DFT results

Crystal	Space group	System	experiment	Method	Remark	Result
Ba2YCu4O8	Cmmm	-	-	HSEsol	-	net spin moment 0.1 μ_B/atom
PbCl2-type ThS2	Pnma	-	volume = 22.29 Å³/atom (diffraction)	GGA-PBE	-	volume 23 Å³/atom
β-Bi$_2$Mo$_2$O$_9$	-	-	-	LDA	-	enthalpy of formation -2.0 eV per atom
rock-salt CrN	Fm-3m	-	Young's modulus = 400 GPa (B1-NaCl); CrN (Fm-3m): Poisson's ratio = 0.22 (film)	vdW-DF-cx	-	isotropic shear modulus 156 GPa; polycrystalline Young's modulus E 391 GPa; ν$_{iso}$ 0.258
crednerite CuMnO$_2$	-	-	a = 5.592, b = 2.883, c = 5.892 Å (on the paper's own axes)	rev-vdW-DF2	-	a 5.579 Å; b-axis length 2.869 Å; c lattice constant 5.909 Å; β angle 103.71 degrees
monoclinic GeP	C2/m	on the r2SCAN+rVV10 structure	band gap = 0.9 eV	an optimally tuned hybrid with spin-orbit coupling	-	calculated lowest direct bandgap 1.25 eV
orthorhombic CaZn$_2$	Imma, No. 74	-	-	BLYP	-	bulk modulus 36 GPa
YbVO4	I41/amd	-	a = 7.02, c = 6.23 Å (ZrSiO4 type)	vdW-DF3-opt2	-	a 7.063 Å; c lattice constant 6.248 Å
orthorhombic BaSm$_2$ZnO$_5$	Pnma, No. 62	-	-	RPBE	4f levels left out	calculated lowest direct bandgap 3.05 eV
K3SmGa3B12S12I	P6322	on the r2SCAN structure	optical gap = 2.35 eV (diffuse reflectance)	DD-r²SCANH	4f levels left out	calculated band-gap energy 4.3 eV
calcite-type NiCO$_3$	-	-	-	HSEsol	-	calculated band-gap energy 5.2 eV
cubic SiP$_2$O$_7$	Pa$\bar{3}$, No. 205	-	SiP2O7 (P21/c): volume = 11.01 Å³/atom (diffraction)	optB88-vdW	-	volume 11 Å³/atom